{"formula": "alpha-quartz silica", "case": "-2% (0001) biaxial strain", "observed": "unstrained SiO2 (P42/mnm): optical gap = 8.75 eV (single crystal, 290 K, optical absorption threshold)", "xc": "DFT-HSE06", "theoretical minimum direct energy gap [eV]": 8.059}
{"formula": "rhombohedral Zr5Al2C3", "sg": "R-3m", "xc": "PET-OMAD-S (machine-learned potential)", "E_f [eV/atom]": -0.77}
{"formula": "Ru2WVO8", "sg": "Cmmm", "xc": "r²SCAN+rVV10", "density of states N(E) averaged over approximately EF ± 0.4 eV [states/eV per atom]": 0.545}
{"formula": "rhombohedral MgCdZn2O4", "sg": "R3m", "case": "+0.75% (11-20) biaxial strain", "xc": "DFT-PBEsol", "cell volume per atom [Å³/atom]": 12.9}
{"formula": "tetragonal AlHf2TaO8", "sg": "I-4", "xc": "MACE-MPA-0 (machine-learned potential)", "cell volume per atom [Å³/atom]": 10.7}
{"formula": "orthorhombic NbW3", "sg": "Cmmm", "case": "-1.5% (001) biaxial strain", "xc": "PW91", "cell volume per atom [Å³/atom]": 16.3}
{"formula": "NbW3S8", "sg": "Pmm2", "case": "on the lattice of NbW3Se8", "xc": "r²SCAN+rVV10", "mean nearest-neighbor separation [Å]": 2.446, "mean distance between the sulfur site and the 3 closest atoms [Å]": 2.457}
{"formula": "monoclinic MnFe2CoNi2", "sg": "P2/m", "case": "-0.8% uniaxial strain parallel to [010]", "xc": "DFT-PBE", "cell volume per atom [Å³/atom]": 11.7}